Simulation summary

At the PBE+D3(BJ) level, rhombohedral CuCl2 in #166 shows a lattice constant a of 3.487 Å, a lattice constant c of 16.68 Å, a density of 3.815 g/cm³, a mean distance to the nearest neighbour of 2.420 Å and a shortest distance from Cu to another atom of 2.420 Å. Measurements on CuCl2 (tolbachite, C2/m) find a density of 3.4 g/cm³.

According to GGA-PBE, Ge3Si3N8 in C2 (+1.5% shear strain between [010] and [001]) has a theoretical band gap of 3.19 eV.

According to GGA-PBE, wurtzite AlN in #186 has a lowest optical phonon at the zone centre (negative if imaginary) of 238.0 cm⁻¹.

At the WC level, cubic BaTiO3 in Pm-3m shows a formation energy of -3.19 eV per atom. In the lab, BaTiO3 (P4mm) shows a formation enthalpy of -1660 kJ/mol (298 K, Barin's thermochemical tables).

At the GGA-PBEsol level, CaMn2P2 in P-3m1 (no spin) shows a volume of 15.8 Å³ per atom.

According to LDA, Mg2CdHg2Se5 in I-4m2 (on the lattice of Mg2CdHg2S5) has an electron effective mass of 0.08 electron masses.

According to GGA-PBEsol, pyrite-type NiS2 in Pa-3 has a volume of 14.0 Å³ per atom. Experimentally, it has a volume of 15.24 Å³/atom (135 K, diffraction).

According to GGA-PBE, hexagonal Ni3N (biaxially strained by +2% in the (0001) plane) has a strain normal to the (0001) plane of -2.212 %.

At the PBEsol+D3(BJ) level, trigonal Pb2SbI in #156 (remark: doubtful: the gap is so narrow that the bands may be crossed or inverted) shows a theoretical smallest direct gap of 0.525 eV.

At the GGA-PBEsol level, trigonal AlBN2 in #156 shows an elastic Debye temperature of 1071 K.

At the GGA-PBE level, rhombohedral AlCrO3 in #161 shows a largest spin moment on one atom of 2.433 μB.

At the r²SCAN level, Zn3S2Se in Cm (-1.6% uniaxial strain along [100]) shows a volume of 20.5 Å³ per atom.

According to r²SCAN, orthorhombic HfZr3O8 in #25 has a volume of 11.2 Å³ per atom.

At the PET-OMat-S+D3(BJ) (machine-learned potential) level, tetragonal Ga2S2Te in #109 (pressurized to 4 GPa) (remark: without LO-TO splitting) shows a highest zone-center phonon of 411 cm⁻¹.

At the PBE+U level, orthorhombic CaGd2Au7Si4 in #58 shows a volume of 19.4 Å³ per atom.

At the r²SCAN level, tetragonal Hg2SSe in #115 (ε_[001] = +0.5%, uniaxial) shows a lowest optical phonon at the zone centre (negative if imaginary) of 14.05 cm⁻¹.